[GGA-PBE] Pt5Ni3Ge2Si6 (space group Pm, No. 6): V/N = 15 Å3/atom
[vdW-DF-C09] cubic gallium(III) arsenide: V/N = 23 Å3/atom; vs measured: volume = 22.59 Å³/atom (diffraction)
[GGA-PBEsol] alpha-gallium: V/N = 19 Å3/atom; vs measured: volume = 19.47 Å³/atom (diffraction)
[PBE+U] NaLi3V4O12 (space group C2): V/N = 17 Å3/atom
[PW91] SnPbGe2 (space group P-4m2, No. 115), (110)-plane biaxial strain: -1.5%: V/N = 32 Å3/atom
[r²SCAN] Zn3HgS4 (space group P3m1): V/N = 21 Å3/atom
[PET-MAD-S 1.6 (machine-learned potential)] ordered Ge0.5Si0.5O2 (space group Cmmm, No. 65): V/N = 9 Å3/atom
[MACE-MPA-0 (machine-learned potential)] edgarbaileyite (Hg6Si2O7): V/N = 18 Å3/atom; vs measured: volume = 16.74 Å³/atom (diffraction)
[PET-MAD-S 1.6 (machine-learned potential)] ordered Sn0.5Si0.5O2 (space group Pmn21, No. 31), (001)-plane biaxial strain: -1.2%: V/N = 10 Å3/atom
[SevenNet-0 (machine-learned potential)] B2 CuPd (space group Pm-3m, No. 221), (001)-plane biaxial strain: -2%: V/N = 14 Å3/atom; vs measured: unstrained CuPd (Pm-3m): volume = 13.34 Å³/atom (diffraction)
[CHGNet 0.3.0 (machine-learned potential)] Zr3Mn8Si (space group P3m1, No. 156), under uniaxial strain of -2.4% in the [0001] direction: V/N = 14 Å3/atom
[rigid-ion Morse (force field)] MnZnO2 (space group P-6m2, No. 187) (remark: not the ground state): V/N = 12 Å3/atom